Computed values

[DFT (PBEsol)] cubic AlAs, uniaxially strained by -0.8% along [001]: theoretical energy gap = 1.26 eV [observed: unstrained AlAs (F-43m): band gap 2.16 eV]
[RPBE] antifluorite Na2Se (Fm-3m), +1% (111) biaxial strain, out-of-plane dimension fixed: theoretical energy gap = 2.05 eV
[PBE0@PBE] zincblende BeTe: theoretical energy gap = 3.25 eV [observed: band gap 2.8 eV (indirect)]
[DFT (r2SCAN)] rock-salt ZrN (Fm-3m), +3.6% biaxial strain in the (001) plane: theoretical energy gap = 0.00 eV [observed: unstrained ZrN (NaCl type, Fm-3m): band gap 0 eV (a metal, no gap)]
[GW (G₀W₀@PBEsol)] InI (Cmcm): theoretical energy gap = 1.48 eV
[GFN1-xTB (tight binding)] cubic BAs (F-43m), 12 GPa: theoretical energy gap = 1.10 eV [observed: BAs (cubic (zinc blende), F-43m) at ambient pressure: band gap 1.82 eV (single crystal, 300 K, UV-visible absorption)]
[DFT (PBEsol)] c-BP, 12 GPa: theoretical energy gap = 1.02 eV [observed: BP (F-43m) at ambient pressure: band gap 2.0 eV (298 K)]
[HSE06@PBE] CsKH2F4 (I422): theoretical energy gap = 8.61 eV
[HSE06@PBE] LiAlTe2 (I-42d), cell parameters taken from LiGaTe2: theoretical energy gap = 2.97 eV
[r²SCAN+SOC] α-Sn (Fd-3m): theoretical energy gap = 0.00 eV [observed: band gap 0 eV (at an unstated temperature)]
[DFT (PBEsol)] w-BN (P63mc), 5 GPa: theoretical energy gap = 4.92 eV [observed: BN (phase not stated) at ambient pressure: band gap 6.4 eV (300 K, indirect)]
[GW (G₀W₀@LDA)] rock-salt SrS (Fm-3m): theoretical energy gap = 4.06 eV [observed: band gap 4.1 eV (298 K)]